DFT results

When La₂YScO₆ (space group P3m1) is calculated with GGA-PBE, the lowest optical phonon at the zone centre (negative if imaginary) is 59.77 cm⁻¹, the mean electronic relative permittivity is 4.788, the long-wavelength refractive index (mean over directions) is 2.188 and the birefringence (extraordinary less ordinary index) is -0.056.
We ran PET-MAD-S 1.6+D3(BJ) (machine-learned potential) on a 2D sheet of Sc₃SbTe₆ and found that its formation energy is -1.04 eV/atom.
We ran GGA-PBE on HfZrO₄ (space group P2₁) (+1.6% biaxial strain in the (100) plane, other dimensions held) and found that its energy relative to the unstrained cell is 8.061 meV/atom and its mean in-plane stress, positive in tension is 6.908 GPa.
When NaGd₃GeS₇ (space group P6₃) is calculated with PBE+U, the volume is 21.5 Å³/atom.
When Ba2ZrTiO6 (space group Pmm2) (at 9 GPa) is calculated with rigid-ion Morse (force field) (remark: doubtful), the volume is 13.2 Å³/atom.
We ran PET-OMAD-S (machine-learned potential) on w-BN (space group P63mc) and found that its volume is 5.9 Å³/atom. Experiment gives BN (F-43m) a volume of 5.91 Å³/atom (diffraction).
We ran r2SCAN+D3(BJ) on AgNSe₂ (space group Imm2) and found that its density is 5.817 g/cm³, its mean distance to the nearest neighbour is 1.891 Å, its lattice constant a is 2.936 Å, its lattice constant b is 10.21 Å, its lattice constant c is 5.329 Å and its mean distance from the Se site to its first shell of neighbours is 1.817 Å.
When cerussite (PbCO₃) (space group Pnma) (+2% biaxial strain in the (001) plane) is calculated with HSE06@PBE, the calculated band gap is 4.94 eV. When unstrained PbCO3 (Pnma) is measured, the band gap is 4.4 eV.
We ran EAM (force field) on Fe₆PtNi (space group P4/mmm) (-1.5% biaxial strain in the (110) plane) (remark: doubtful: it relaxed to a cell whose proportions differ from the given one's by over 8%) and found that its volume is 11.4 Å³/atom.
We ran GGA-PBE on Sn2Cd2Se3Te (space group Pmmm) (+2.25% biaxial strain in the (001) plane, other dimensions held) (remark: doubtful) and found that its energy relative to the unstrained cell is 8.844 meV/atom.
When HgZnSeTe (space group R3m) is calculated with GGA-PBE, the lowest optical phonon at the zone centre (negative if imaginary) is 22.80 cm⁻¹.
When beta-Ga2Se3 (space group Cc) (-0.5% biaxial strain in the (100) plane) is calculated with GGA-PBE, the calculated smallest direct gap is 1.014 eV. Measurements on unstrained Ga2Se3 (β, Cc) find a band gap of 1.98 eV (300 K, electrical).
When D022 TiAl3 (space group I4/mmm) is calculated with PW91, the density of states within about 0.2 eV of the Fermi level is 0.447 states/eV per atom and the mean Fermi velocity is 4.547 10⁵ m/s.
When Mg₅ZnO₆ (space group Cm) is calculated with r2SCAN+D3(BJ)-ATM, the calculated band gap is 3.32 eV.
When Cu2O (space group Pn-3m) (+2.4% biaxial strain in the (001) plane, other dimensions held) is calculated with GW (G0W0 from PBE), the calculated band gap is 1.25 eV. In the lab, unstrained Cu2O (Pn-3m) shows a band gap of 2.17 eV (0 K).
When MoGa (space group P2₁3) is calculated with r²SCAN, the density is 8.921 g/cm³, the mean distance to the nearest neighbour is 2.525 Å, the lattice constant a is 4.978 Å and the mean distance from the Ga site to its 13 nearest neighbours is 2.855 Å.
When Zn2STe (space group R3m) (+1.5% uniaxial strain along [0001]) is calculated with r²SCAN, the energy relative to the unstrained cell is 1.503 meV/atom and the uniaxial stress, positive in tension is 1.542 GPa.
When TiNbGe2 (space group Amm2) (-0.75% biaxial strain in the (100) plane) is calculated with GGA-PBE, the calculated band gap is 0.00 eV.
We ran GW (G0W0 from PBE) on LiOH (space group P4/nmm) (-2.4% uniaxial strain along [110], other dimensions held) and found that its calculated band gap is 7.50 eV.
We ran LDA on defect chalcopyrite CdGa₂Te₄ (remark: doubtful) and found that its mean electronic relative permittivity is 10.91 and its long-wavelength refractive index (mean over directions) is 3.303. As measured, CdGa2Te4 (I-4) has a refractive index of 3 (spectroscopic ellipsometry).
When Sn₆As₃I₂Cl (space group C2/m) (at 1 GPa) is calculated with GGA-PBE, the lattice constant a is 7.422 Å, the lattice constant b is 12.88 Å, the lattice constant c is 7.870 Å, the density is 5.706 g/cm³, the mean distance to the nearest neighbour is 3.002 Å and the shortest distance from As to its first shell of neighbours is 2.891 Å.
When HfZrTiN3 (space group P-3m1) (P-3m1 order with 33% unlike pairs) is calculated with GGA-PBEsol, the formation energy is -1.94 eV/atom.
When HgZn₂Sn₃P₆ (space group P4̄m2) (+3% biaxial strain in the (001) plane) is calculated with PET-OMat-S (machine-learned potential), the volume is 24.9 Å³/atom.
We ran GGA-PBEsol on PbSiS₄ (space group I4̄) (on the lattice of GeSiS4) and found that its lowest optical phonon at the zone centre (negative if imaginary) is 84.28 cm⁻¹.